Calculated properties

crystal  space group  case  method  remark  result  expt.
NaCrSe2 (11-20)  R-3m, No. 166  5.6 Å film  GGA-PBE  -  magnetization M 0.75 μ_B/atom  -
IrO2  P42/mnm, No. 136  Fe substitutional on Ir, 1 in 8  r²SCAN  -  average DOS within approximately ±0.4 eV of the Fermi level 0.446 states/eV per atom; degree of spin polarisation around E_F 5.26 %  -
L10 PdAu  -  -  WC  -  mean atomic volume 15.9 A^3/atom  -
VCoB2 (100)  I-4m2, No. 119  7.4 Å film  r²SCAN  -  work function φ 4.58 eV  -
2H-NbS2  P63/mmc  sheet, 4 layers  rVV10  -  calculated VBM–CBM gap 0.00 eV  bulk NbS2 (P63/mmc): band gap 0 eV (a metal, no gap)
InAl2Sb3 (100)  I-4m2, No. 119  11.1 Å film  GGA-PBEsol  -  surface energy γ 0.56 J/m²  -
GaAl2In2Sb5  Cm, No. 8  -  r²SCAN  -  directionally averaged hole effective mass (harmonic mean) 0.113 m_0; enthalpy of mixing ΔH_mix from the Imm2 end members GaAl4Sb5 and GaIn4Sb5 3.157 meV per atom  -
beta-Sn3N4 (0001)  P63/m, No. 176  8.6 Å film  r²SCAN  -  mean nearest-neighbour (NN) spacing 2.009 angstrom; vertical distance between the film's topmost and bottommost nuclei 7.603 angstrom; closest atom–atom distance 1.951 angstrom  -
TaTiS2Se2  C2/m, No. 12  2D form, 1 layer  PBE+D3(BJ)  -  work function φ 5.06 eV  -
β-Co (111)  -  10.0 Å film  GGA-PBEsol  -  DOS(E_F) 1.402 states/eV per atom; degree of spin polarisation around E_F -78.24 %; maximum local spin moment 1.728 μB  -
KMo3S3 (0001)  P63/m, No. 176  8.8 Å film  DFT-LDA  -  mean nearest-neighbour (NN) spacing 2.504 angstrom; vertical distance between the film's topmost and bottommost nuclei 6.592 angstrom; closest atom–atom distance 2.397 angstrom  -
Al2PAs  R3m, No. 160  S substitutional on As, under +1.2% of biaxial strain in the (0001) plane ({111} on the underlying cubic axes), 1 in 7  GGA-PBE  -  energy of substitution 0.15 eV  -
KNaBi8O12I2  Immm  -  GGA-PBE  -  frequency of the highest optical mode at Γ in the computed cell 641.9 cm-1  -
GeC3O8  C2  B substituting for C (site 2 of 2), 1 in 6  r²SCAN  -  calculated maximum gap around the Fermi energy 4.757 eV; calculated energy gap between occupied and unoccupied states 0.019 eV  -
D022 VAl3 (100)  I4/mmm, No. 139  7.5 Å film  vdW-DF  -  average DOS within approximately ±0.2 eV of the Fermi level 0.608 states/eV per atom; degree of spin polarisation around E_F -10.89 %; maximum local spin moment 1.068 μB  -
LaFeO3  R-3c  -  GGA-PBEsol  -  lattice parameter a 5.442 angstrom; unit cell dimension c 13.09 angstrom  -
bcc Fe (001)  Im-3m, No. 229  5.7 Å film  DFT-LDA  -  average DOS within approximately ±0.2 eV of the Fermi level 1.673 states/eV per atom; degree of spin polarisation around E_F -60.58 %; maximum local spin moment 2.839 μB  -
SnSi3  P3m1, No. 156  Sb substitutional on Sn, 1 in 9  GGA-PBE  doubtful  total spin magnetic moment of the cell 0.482 μB; maximum local spin moment 0.007 μB  -
Si2CGe  Cm, No. 8  neutral Ge vacancy (site 3 of 3), 36-atom cell  DFT-LDA  -  mean radial displacement of the defect's first coordination shell (positive outward) -0.342 angstrom; maximum atomic displacement in the host lattice 0.540 angstrom  -
BiSbSTe2  R3m, No. 160  -  PBE+D3(BJ)  -  mean atomic volume 29.5 A^3/atom  -
In3P2As (100)  I-4m2, No. 119  8.5 Å film  r²SCAN  -  IP 5.32 eV  -
MgZnF4  I41md  -  r2SCAN+D4  -  electron effective mass 0.51 m_0  -
Zr2TiN3  P-3m1, No. 164  -  SevenNet-l3i5 (machine-learned potential)  -  formation energy -1.69 eV/atom  -
HfTiC2  R-3m, No. 166  neutral Ti-on-Hf antisite defect, 28-atom cell  DFT-LDA  -  mean radial displacement of the defect's first coordination shell (positive outward) -0.047 angstrom; maximum atomic displacement in the host lattice 0.048 angstrom  -